First-principles data

* cubic Cs3Ga3As4O12 in P-43m: r2SCAN+rVV10 formation energy -1.80 eV/atom
* trigonal In2Se3 in P31m: HSE calculated least direct gap 0.79 eV [experimental value: In2Se3 (phase not stated): smallest direct gap = 1.42 eV (direct)]
* monoclinic Cs2SiCl4 in Cm: r²SCAN density 2.91 g/cm³, energy above competing phases 149 meV/atom, cohesive energy 3.26 eV/atom
* hexagonal PtTl in P6/mmm: phonons alone in PBEsol, at 300 K mean free path of electrons at 300 K 14.3 nm
* full-Heusler Ru2MnSi: r²SCAN root-mean-square Fermi velocity 3.86 10⁵ m/s
* orthorhombic NbRuB3 in Cmcm, wavelength: 450, thickness: 10: GGA-PBEsol reflectance at 450 nm 55 %, plasmonic quality −ε1/ε2 at 450 nm 0.00, lightness L* 80, redness a* 1, yellowness b* 2, chroma C* 2
* hexagonal Nd3CuSnS7 in P6_3: HSE (remark: 4f levels left out) calculated least direct gap 2.75 eV
* orthorhombic NiSO4 in Cmcm: r2SCAN+rVV10 volume 10.4 Å³/atom [experimental value: volume = 10.68 Å³/atom (diffraction)]
* Tl2PdCl6 in Fm-3m: r2SCAN+rVV10 volume 25.1 Å³/atom
* monoclinic PbSeO3 in P2_1/m: HSE calculated band gap 4.06 eV [experimental value: band gap = 3.17 eV]
* monoclinic ZrGeO4 in P2/c: r²SCAN magnetic moment 0.00 μB/atom
* YPd in Pm-3m: r²SCAN density 7.56 g/cm³, cohesive energy 5.00 eV/atom, states at Fermi level 0.577 per eV per atom
* SrCaSi4 in P-3m1: r²SCAN volume 22.4 Å³/atom
* monoclinic ordered As2Te1.5S1.5 in P2_1: r2SCAN+rVV10 calculated band gap 1.45 eV
* orthorhombic CuHgSI in Pna2_1: HSE calculated least direct gap 1.75 eV, density 6.49 g/cm³, energy above competing phases -19 meV/atom [experimental value: CuHgSI (orthorhombic, low-temperature): density = 6.71 g/cm³]
* BaCaHg in I4mm: GGA-PBEsol calculated band gap 0.00 eV
* monoclinic Na5Ca2Al(PO4)4 in Cc: r²SCAN (remark: without LO-TO splitting) highest zone-center phonon 1173 cm-1
* rhombohedral Ba2NH in R-3m: DD-r2SCANH with spin-orbit coupling excess of the least direct gap over the band gap by DD-r2SCANH 0.03 eV
* trigonal Li2GeF6 in P321: r²SCAN magnetic moment 0.00 μB/atom
* trigonal CaY2GeCl4 in P-3m1, gap: G0W0, wavelength: 1064, thickness: 500: derived from G₀W₀@r2SCAN calculated band gap by G0W0 0.93 eV
* tetragonal ordered Ba0.75Ca0.25La2Se4 in P-4: r2SCAN+rVV10 lowest optical vibration at Γ 56 cm⁻¹, highest vibration at Γ, with the longitudinal shift 212 cm⁻¹
* wurtzite AlN in P63mc: r2SCANh formation energy -1.66 eV/atom [experimental value: formation enthalpy = -78.47 kcal/mol (hexagonal)]
* hexagonal CaPb4(PO4)3(OH) in P6_3: r²SCAN volume 13.9 Å³/atom
* Na2RhH5 in P4/mmm: r²SCAN density 2.80 g/cm³, energy above competing phases 29 meV/atom, cohesive energy 2.74 eV/atom